Calculated properties

Zr2Rh (I4/mcm)
functional: DFT (r2SCAN)
lattice parameter a: 6.495 Å
c: 5.649 Å
lab value: a = 6.494, c = 5.606 Å (CuAl2 type)

LaCoO3 (R-3c)
functional: DFT-LDA
enthalpy of formation: -2.7 eV per atom
lab value: formation enthalpy = -1232 kJ/mol (powder, 298.15 K, acid solution calorimetry)